Computed values

Task: estimate the PET-MAD-S 1.6 (machine-learned potential) result for VReS2Te2 [Pm] (remark: doubtful: it includes the strain energy of another functional's geometry).
Answer: enthalpy of formation -0.4 eV/atom

Q: What does PBE+D3(BJ) give for NbW3Se8 [Imm2] (+3% shear strain between [001] and [010]) (remark: doubtful)?
A: The density of electronic states g(E) within roughly 0.4 eV on either side of the Fermi level is 0.265 states/eV per atom.

Task: estimate the DFT-LDA result for α-SnO [P4/nmm].
Answer: density of electronic states g(E) within roughly 0.2 eV on either side of the Fermi level 0.050 states/eV per atom

Q: What does DFT-LDA give for trigonal Te [P3121]?
A: The mean atomic volume is 31 A^3/atom.
Experimentally, it has a volume of 33.94 Å³/atom (diffraction).

Task: estimate the PET-OMAD-S (machine-learned potential) result for B3AlN2Sb2 [Pmm2] (remark: without LO-TO splitting).
Answer: highest optical phonon frequency at Γ 1459 cm⁻¹

Task: estimate the r²SCAN+D3(BJ) result for GaB7P8 [Pmm2].
Answer: harmonic average of the effective mass of holes over crystal directions 0.331 m0

Task: estimate the PET-OMat-S (machine-learned potential) result for VAu7 intermetallic [Fm-3m].
Answer: enthalpy of formation 0.1 eV/atom

Task: estimate the GGA-PBEsol result for HfZr3O8 [I-42m] (-0.75% biaxial strain in the (110) plane).
Answer: calculated electronic band gap 4.1 eV

Task: estimate the GGA-PBEsol result for ScNbN2I2 [P-6m2].
Answer: enthalpy of formation -0.6 eV/atom

Task: estimate the HSE06@PBE result for zincblende GaAs [F-43m].
Answer: calculated lowest direct band-gap energy E_dir 0.854 eV
In experiments on it, the band gap is 1.42 eV (zincblende, 300 K, spectroscopic ellipsometry).

Task: estimate the MS2 result for SrFeCO2 [P4/mmm] (spins antiparallel between neighbouring (110) planes).
Answer: density of electronic states g(E) within roughly 0.4 eV on either side of the Fermi level 0.444 states/eV per atom and highest spin moment of any atom 1.123 Bohr magnetons

Q: What does GGA-PBEsol give for manganese iron telluride (Mn2FeTe3) [R-3c] (under an applied pressure of 4 GPa)?
A: The a is 6.896 angstrom, the unit-cell edge length c is 15.10 angstrom, the density is 8.791 g/cm^3, the mean nearest-neighbour distance is 2.562 angstrom, the distance from tellurium to the closest atom in its first coordination shell is 2.615 angstrom and the maximum distance from Te to its first-shell neighbors is 2.629 angstrom.

Task: estimate the PBE+D3(BJ) result for MoReS2Se2 [Pm] ((001) biaxial strain, ε = -1.2%).
Answer: density of electronic states g(E) within roughly 0.4 eV on either side of the Fermi level 0.179 states/eV per atom, strain energy 3.907 meV per atom and average in-plane stress (tensile positive) -2.843 GPa

Q: What does GGA-PBE give for Mg2LaNi9 intermetallic [R-3m] (remark: doubtful)?
A: The net magnetization is 0.0 μB/atom.

Q: What does SevenNet-0 (machine-learned potential) give for Zn4HfSiO8 [I-4] (remark: without LO-TO splitting)?
A: The highest optical phonon frequency at Γ is 813 cm⁻¹.

Q: What does DFT-LDA give for ZrPtAs2Br2 [Pm]?
A: The density of electronic states g(E) within roughly 0.2 eV on either side of the Fermi level is 0.259 states/eV per atom.

Task: estimate the GGA-PBEsol result for GaInN2 [R-3m].
Answer: calculated electronic band gap 0.5 eV
When In0.5Ga0.5N (alloy, wurtzite, P63mc) is measured, the band gap is 1.75 eV (film, 295 K, optical absorption).

Task: estimate the PET-OMat-S (machine-learned potential) result for TiCuRu2 [R3m].
Answer: lowest optical phonon frequency at Γ (imaginary shown as negative) -43.47 cm⁻¹

Task: estimate the GFN1-xTB (tight binding) result for VSi5C6 [P-4m2] (+0.75% [001] uniaxial strain).
Answer: density of electronic states g(E) within roughly 0.4 eV on either side of the Fermi level 0.385 states/eV per atom, strain energy 0.372 meV per atom and uniaxial normal stress (compression negative) 1.359 GPa

Task: estimate the DFT-LDA result for PbSnSeTe [P3m1] (remark: doubtful).
Answer: a 4.059 angstrom

Task: estimate the GGA-PBEsol result for a 2D form of BiSBr.
Answer: electron affinity 5.0 eV

Q: What does DFT-LDA give for tetragonal ZrO2?
A: The mean atomic volume is 11 A^3/atom.
Experimentally, it has a volume of 11.16 Å³/atom (diffraction).

Task: estimate the GGA-PBEsol result for InSe [I4/mcm] (-3% uniaxial strain along [001]).
Answer: mean atomic volume 26 A^3/atom

Task: estimate the GGA-PBEsol result for a sheet of HfSn2S5Se (-1.2% biaxial strain in its plane).
Answer: electron affinity 5.5 eV

Task: estimate the GGA-PBE result for wurtzite BP [P63mc].
Answer: Hill shear modulus 164.2 GPa, Hill-averaged Young's modulus 367.9 GPa, second-order elastic constant C11 403.6 GPa, second-order elastic constant C12 55.09 GPa and second-order elastic constant C13 21.04 GPa
As measured, BP (F-43m) has a shear modulus of 136 GPa and a Young's modulus of 324 GPa.

Task: estimate the r²SCAN result for Li5TiNAs2 [P4/mmm] (remark: doubtful: the k-mesh, or the interpolation on it, may be too coarse).
Answer: density of electronic states g(E) within roughly 0.2 eV on either side of the Fermi level 0.100 states/eV per atom

Q: What does GGA-PBEsol give for Pd2Au [Cmcm]?
A: The density of electronic states g(E) within roughly 0.2 eV on either side of the Fermi level is 1.250 states/eV per atom.

Q: What does GGA-PBEsol give for scandium indium nitride (Sc2InN3) [Immm] ((001) biaxial strain, ε = -2.4%)?
A: The a is 3.143 angstrom, the length of lattice vector b is 4.430 angstrom, the unit-cell edge length c is 9.726 angstrom, the density is 6.052 g/cm^3, the mean nearest-neighbour distance is 2.198 angstrom and the distance from nitrogen to the closest atom in its first coordination shell is 2.189 angstrom.

Q: What does GGA-PBE give for barium strontium titanium oxide (BaSrTi2O6) [P4/mmm]?
A: The a is 5.636 angstrom, the unit-cell edge length c is 3.979 angstrom, the density is 5.473 g/cm^3, the mean nearest-neighbour distance is 2.154 angstrom, the distance from oxygen to the closest atom in its first coordination shell is 1.990 angstrom and the maximum distance from O to its first-shell neighbors is 1.993 angstrom.

Task: estimate the PBE+D3(BJ) result for Co3Ni2Ge2Si3 [Cmmm].
Answer: mean atomic volume 12 A^3/atom

Q: What does MACE-MPA-0 (machine-learned potential) give for La3Sn2N3O4 [Immm]?
A: The lowest optical phonon frequency at Γ (imaginary shown as negative) is -173.8 cm⁻¹.

Q: What does r²SCAN+rVV10 give for HfSSe [C2/m]?
A: The mean atomic volume is 24 A^3/atom.